Computed values

[r2SCAN+U] double perovskite barium nickel tungstate: heat of formation = -2.6 eV per atom
[r2SCAN+U] BaCoPO4F in P212121: shear modulus = 36 GPa, tensile modulus = 93 GPa
[the Bethe-Salpeter equation for an X-ray absorption spectrum (on r2SCAN's bands)] wurtzite-derived WZn3N4: BSE absorption cross-section at the first N K-edge peak = 1.92 Mb
[r2SCAN+U+rVV10] copper niobium oxide CuNbO3 in C2/m: calculated density = 5.12 g/cm³, energy above the convex hull of competing phases = 44 meV atom⁻¹
[r2SCAN meta-GGA] neodymium rhodium hydride NdRh3H6 in Cm, (001) facet (remark: perhaps lowered by a distortion): surface energy σ = 0.8 J/m^2
[r2SCANh] potassium tetrabromoindate in Pnna: average volume per atom = 36 Å3/atom; vs observed: volume 35.49 Å³/atom (diffraction)
[DD-r2SCANH with spin-orbit coupling] ScAuSeS in P3m1: computed electronic band gap = 1.7 eV
[HSE06 hybrid DFT] NaCaBiF6 in P3: computed electronic band gap = 6.5 eV